Calculated properties

crystal; symmetry; method; result; lab value
Na2ScIO6; R-3; r2SCAN; "mass density 4.47 g/cm³; decomposition energy (negative if stable) -47 meV atom⁻¹; cohesive energy 4.26 eV/atom"; -
RuAsSe; P21/c; r2SCAN; magnetic moment per atom 0.00 μB/atom; -
Rb3As2Cl9; P63/mmc; r2SCAN; "mass density 2.98 g/cm³; decomposition energy (negative if stable) -20 meV atom⁻¹; cohesive energy 2.88 eV/atom"; -
ordered Ga1.5Al0.5O3; Pna21; r2SCAN+rVV10; "splitting between the lowest and next conduction bands at the conduction band minimum 2.26 eV; minimum energy spacing between the highest and second-highest valence bands near the band edge 0.00 eV; mh* along the lightest direction 2.62 m_e; hole effective mass in the heaviest direction 25.96 m_e; magnitude of the exchange splitting of the valence band edge 0.00 eV; vertical energy spacing from the valence band edge to the next band below 0.05 eV"; -
SrPtO3; Pnma; HSE06 with spin-orbit coupling; "HSE06 direct–fundamental gap difference including SOC 0.00 eV; spin–orbit lowering of the HSE06 gap Eg 0.15 eV"; -
Li2SrRuSi; P4/nmm; r2SCAN; "decomposition energy (negative if stable) 29 meV atom⁻¹; DOS at the Fermi level 0.54 per eV per atom"; -
NaLaMgWO6; P21; r2SCAN+U; average volume per atom 12.0 Å3/atom; NaLaMgWO6 (C2/m): volume 12.05 Å³/atom (diffraction)
Cu2MgSnSe4; I-4; r2SCAN; compression modulus 59 GPa; -